DFT results

crystal, space group, system, functional, remark, result, expt.
Ba4Ta2O9, P63/m, "+2.4% biaxial strain in the (0001) plane, other dimensions held", DFT (PBEsol), -, strain energy 12.69 meV per atom; average of the two in-plane principal stresses (tension taken as positive) 4.671 GPa, -
monoclinic W2HgMgO8, P2, -, PET-OMat-S (machine-learned potential), -, B0 116 GPa, -
trigonal Cd2SeTe, P3m1, "+3% equibiaxial strain in (0001), other strain components zero", PBE+D3, -, frequency of the lowest Γ-point optical mode (negative values denote imaginary frequencies) 26.94 cm-1, -
Al4PSb2As, Pmm2, at 8 GPa, DFT (PBEsol), -, a-axis lattice constant 4.014 Å; b lattice parameter 8.035 Å; lattice constant c 5.669 Å; density ρ 4.153 g/cm3; mean distance to the closest neighbouring atom 2.406 Å; shortest Al–X distance (X in the first shell) 2.334 Å, -
monoclinic NiPtTi2Si4, Pm, +0.5% isotropic strain within the (001) plane, DFT (LDA), -, atomic volume 14 Å³/atom, -
orthorhombic Nb2S5, Cmmm, -, SevenNet-l3i5 (machine-learned potential), doubtful: it relaxed to a cell whose proportions differ from the given one's by over 8%; without LO-TO splitting, highest optical phonon frequency at Γ 371 cm-1, -
tetragonal CdGa2O4 (cadmium gallate), I-4, -, MACE-MPA-0 (machine-learned potential), -, elastic tensor component C44 39.53 GPa; νH 0.328; polycrystalline longitudinal sound velocity 4.672 km s⁻¹; vt (polycrystal) 2.366 km s⁻¹; Debye temperature (elastic) 319.6 K, -
rhombohedral HfSi5C6, R3, -, PET-OMAD-S (machine-learned potential), -, VRH shear modulus G 122.0 GPa; Young's modulus (Voigt–Reuss–Hill average) 302.7 GPa; elastic tensor component C11 371.8 GPa; elastic tensor component C12 147.7 GPa; elastic tensor component C13 92.89 GPa; elastic tensor component C33 346.1 GPa, -
orthorhombic Ga3InAs3Sb, Amm2, -, DFT (PBEsol), doubtful, Debye temperature (elastic) 277.6 K, -
rhombohedral AlGa2InO6, R3, "R3 configuration, 100% heteroatomic pairs", DFT (PBEsol), -, calculated bandgap energy 2.6 eV, -
zinc-blende GeC, F-43m, +3.6% uniaxial strain along [111], DFT (PBE), -, atomic volume 13 Å³/atom, -
Sn3SSe5, P3m1, -, DFT (PBE), -, directionally averaged hole effective mass (harmonic mean) 0.602 m_e, -
GaAlAs2, Cm, -0.75% uniaxial strain along [100], DFT (PBEsol), -, a-axis lattice constant 26.16 Å; b lattice parameter 4.035 Å; lattice constant c 6.968 Å; density ρ 4.469 g/cm3; mean distance to the closest neighbouring atom 2.453 Å; shortest Ga–X distance (X in the first shell) 2.455 Å, -
h-boron nitride, P63/mmc, pressure: 0.5 GPa, DFT (LDA), -, calculated direct band gap 3.406 eV, "BN (hexagonal (h-BN), P63/mmc): smallest direct gap = 6.4 eV (film, 300 K, photocurrent spectroscopy)"
3R-molybdenum diselenide, -, +0.5% isotropic strain within the (0001) plane, rev-vdW-DF2, -, strain energy 0.590 meV per atom; average of the two in-plane principal stresses (tension taken as positive) 1.030 GPa, -
orthorhombic Sr2PbO4 (strontium orthoplumbate), Pbam, +1.5% strain applied along the [100] axis, PET-OMat-S (machine-learned potential), -, atomic volume 16 Å³/atom, unstrained Sr2PbO4 (Pbam): volume = 15.47 Å³/atom (diffraction)
trigonal MoW2HfN4, P-3m1, +1.2% isotropic strain within the (11-20) plane, DFT (PBEsol), -, atomic volume 10 Å³/atom, -
tetragonal Ga2CdPdCa, P4/nmm, -, MACE-MPA-0 (machine-learned potential), -, elastic tensor component C44 24.18 GPa, -
perovskite potassium cobalt trifluoride, -, -, DFT (PBEsol), doubtful, density of states N(E) averaged over approximately EF ± 0.4 eV 0.770 states/eV per atom, -
monoclinic Hf2Al2O7, C2/m, -, HSE06@PBE, -, calculated direct band gap 5.408 eV, -
cubic KI (potassium iodide), Fm-3m, pressure: 3 GPa, HSE06@PBE, -, calculated bandgap energy 5.3 eV, "KI (rocksalt, Fm-3m) at ambient pressure: band gap = 6.0 eV"
tetragonal GaScB2N4, P-42m, +0.8% strain applied along the [110] axis, SCAN, -, atomic volume 9 Å³/atom, -
trigonal MgCd2Se3, P3m1, -, DFT (PBEsol), -, atomic volume 27 Å³/atom, -
trigonal GaInScN3, P3m1, -2.4% isotropic strain within the (10-10) plane, AM05, -, CBM effective mass 0.40 m_e, -
SnAl2, Immm, at 3 GPa, DFT (PBE), -, density of states N(E) averaged over approximately EF ± 0.2 eV 0.435 states/eV per atom; mean magnitude of the group velocity on the Fermi surface 14.33 10⁵ m/s, -
hexagonal Hf3Si2, P63/mmc, -, DFT (PBE), -, formation energy -0.1 eV/atom, -
Al2PAs, R3m, -, DFT (PBEsol), -, a-axis lattice constant 3.940 Å; lattice constant c 19.31 Å; density ρ 3.068 g/cm3; mean distance to the closest neighbouring atom 2.391 Å; shortest Al–X distance (X in the first shell) 2.369 Å; maximum first-shell bond length around aluminum 2.456 Å, -
monoclinic GeSi3O8, C2, -3% strain applied along the [001] axis, DFT (PBEsol), -, atomic volume 14 Å³/atom, -
monoclinic SiGe3O8, C2, +3% strain applied along the [100] axis, CHGNet 0.3.0 (machine-learned potential), -, atomic volume 15 Å³/atom, -
orthorhombic Ga7P6As, Imm2, +2% strain applied along the [100] axis, GFN1-xTB (tight binding), -, strain energy 2.684 meV per atom; σ_uniaxial (tensile > 0) 1.868 GPa, -
trigonal Nb3Ba2KO9, P-3m1, -, DFT (PBEsol), -, density of states N(E) averaged over approximately EF ± 0.4 eV 0.199 states/eV per atom, -
Mg3InGaO6, R3m, -, DFT (r2SCAN), -, CBM effective mass 0.32 m_e, -